Calculated properties

Q: What does SevenNet-l3i5+D3(BJ) (machine-learned potential) give for Ba2Zr2Ti3O12 [R-3]?
A: The C44 is 56.03 GPa, the Poisson's ratio (Hill) is 0.285, the isotropic aggregate V_P is 6.034 km s⁻¹, the polycrystalline transverse sound velocity is 3.306 km s⁻¹ and the elastic Debye temperature θ_D is 468.7 K.

As measured, Ru (P63/mmc) has a longitudinal speed of sound of 6530 m/s and a Debye temperature of 600 K (0 K). As measured, Ru (hcp, P63/mmc) has a Poisson's ratio of 0.25 and a transverse speed of sound of 3.74 km/s.
Q: What does DFT (PBE) give for Ru [Fm-3m]?
A: The C44 is 252.0 GPa, the Poisson's ratio (Hill) is 0.246, the isotropic aggregate V_P is 6.785 km s⁻¹, the polycrystalline transverse sound velocity is 3.940 km s⁻¹ and the elastic Debye temperature θ_D is 542.3 K.

Task: estimate the PET-OMat-S (machine-learned potential) result for Al2AsSb [P3m1].
Answer: C44 26.79 GPa, Poisson's ratio (Hill) 0.264, estimated Vickers hardness (empirical correlation) 4.772 GPa, isotropic aggregate V_P 5.037 km s⁻¹, polycrystalline transverse sound velocity 2.853 km s⁻¹ and elastic Debye temperature θ_D 315.6 K

Task: estimate the SevenNet-l3i5 (machine-learned potential) result for NiAgAl3 [P3m1].
Answer: C44 33.83 GPa

Task: estimate the TPSS result for simple cubic Bi.
Answer: C44 4.09 GPa

Task: estimate the PBE+D3(BJ) result for HfSTe [R3m] (fixed MoSTe cell).
Answer: C44 24.95 GPa

Q: What does GFN1-xTB (tight binding) give for SnSi7 [P-4m2] (fixed GeSi7 cell)?
A: The C44 is 39.63 GPa, the Poisson's ratio (Hill) is 0.337, the isotropic aggregate V_P is 7.110 km s⁻¹, the polycrystalline transverse sound velocity is 3.524 km s⁻¹ and the elastic Debye temperature θ_D is 418.7 K.

Task: estimate the SevenNet-0 (machine-learned potential) result for Ca2FeVO6 [P4/mmm].
Answer: C44 62.69 GPa, Poisson's ratio (Hill) 0.288, isotropic aggregate V_P 7.683 km s⁻¹, polycrystalline transverse sound velocity 4.192 km s⁻¹ and elastic Debye temperature θ_D 617.3 K

Q: What does PET-OMat-S (machine-learned potential) give for Pb8SnSiGe2 [I4/mmm]?
A: The C44 is 2.32 GPa.

Q: What does PET-OMat-S (machine-learned potential) give for TaVB2 [R-3m]?
A: The C44 is 188.0 GPa, the Poisson's ratio (Hill) is 0.246, the isotropic aggregate V_P is 6.712 km s⁻¹, the polycrystalline transverse sound velocity is 3.893 km s⁻¹ and the elastic Debye temperature θ_D is 578.4 K.

Task: estimate the MACE-MPA-0 (machine-learned potential) result for B2TaNbO8 [I-4m2].
Answer: C44 140.1 GPa, Poisson's ratio (Hill) 0.261, isotropic aggregate V_P 8.077 km s⁻¹, polycrystalline transverse sound velocity 4.596 km s⁻¹ and elastic Debye temperature θ_D 727.6 K

Task: estimate the PET-OMat-S (machine-learned potential) result for Pb3Ge5 [P3m1].
Answer: C44 15.71 GPa

Task: estimate the PET-MAD-S 1.6 (machine-learned potential) result for TeMoO6 [P4/mmm].
Answer: C44 72.81 GPa

Task: estimate the MACE-MPA-0 (machine-learned potential) result for Sc2BiAlO6 [R3].
Answer: C44 70.56 GPa, Poisson's ratio (Hill) 0.285, isotropic aggregate V_P 6.389 km s⁻¹, polycrystalline transverse sound velocity 3.502 km s⁻¹ and elastic Debye temperature θ_D 508.9 K

Task: estimate the PET-OMAD-S (machine-learned potential) result for Ge4S3Se [R-3m].
Answer: C44 60.53 GPa

Q: What does PET-MAD-S 1.6 (machine-learned potential) give for TlGaF4 [I-4m2]?
A: The C44 is 13.19 GPa.

Q: What does PET-OMat-S (machine-learned potential) give for HfZr5O6 [P-6]?
A: The C44 is 141.7 GPa, the Poisson's ratio (Hill) is 0.204, the isotropic aggregate V_P is 6.223 km s⁻¹, the polycrystalline transverse sound velocity is 3.794 km s⁻¹ and the elastic Debye temperature θ_D is 533.0 K.

Task: estimate the MACE-MPA-0 (machine-learned potential) result for LiCuBi2S6 [R3].
Answer: C44 12.42 GPa

Task: estimate the r2SCAN meta-GGA result for LuMg3 [Pm-3m].
Answer: C44 44.93 GPa and Poisson's ratio (Hill) 0.354

In experiments on Sn3N4 (Fd-3m), the Vickers hardness is 11 GPa (load 1 N).
Q: What does PET-OMAD-S (machine-learned potential) give for Sn3N4 [P31c]?
A: The C44 is 47.24 GPa, the Poisson's ratio (Hill) is 0.336, the estimated Vickers hardness (empirical correlation) is 7.061 GPa, the isotropic aggregate V_P is 5.720 km s⁻¹, the polycrystalline transverse sound velocity is 2.844 km s⁻¹ and the elastic Debye temperature θ_D is 370.2 K.

When YbZn2Sb2 (P-3m1) is measured, the Debye temperature is 204 K (trigonal CaAl2Si2 type, calorimetric, specific heat).
Q: What does PET-OMat-S (machine-learned potential) give for YbZn2Sb2 [P-3m1] (remark: doubtful: it relaxed to a cell whose proportions differ from the given one's by over 8%)?
A: The C44 is 32.71 GPa, the Poisson's ratio (Hill) is 0.378, the isotropic aggregate V_P is 3.238 km s⁻¹, the polycrystalline transverse sound velocity is 1.434 km s⁻¹ and the elastic Debye temperature θ_D is 165.3 K.

Task: estimate the PET-OMat-S (machine-learned potential) result for ZrNbN2 [P-3m1].
Answer: C44 118.3 GPa, Poisson's ratio (Hill) 0.287, isotropic aggregate V_P 7.451 km s⁻¹, polycrystalline transverse sound velocity 4.074 km s⁻¹ and elastic Debye temperature θ_D 592.6 K

Task: estimate the MACE-MPA-0 (machine-learned potential) result for TaSi5C6 [P3m1].
Answer: C44 95.65 GPa, Poisson's ratio (Hill) 0.257, isotropic aggregate V_P 8.737 km s⁻¹, polycrystalline transverse sound velocity 4.998 km s⁻¹ and elastic Debye temperature θ_D 739.1 K

In experiments on Pt (Fm-3m), the C44 is 76.5 GPa (single crystal, 300 K), the Poisson's ratio is 0.39, the longitudinal speed of sound is 3.96 km/s (polycrystal, 293 K), the transverse speed of sound is 1730 m/s (293 K) and the Debye temperature is 225 K (average value).
Q: What does r2SCAN meta-GGA give for face-centered cubic Pt?
A: The C44 is 62.81 GPa, the Poisson's ratio (Hill) is 0.406, the isotropic aggregate V_P is 4.052 km s⁻¹, the polycrystalline transverse sound velocity is 1.609 km s⁻¹ and the elastic Debye temperature θ_D is 218.5 K.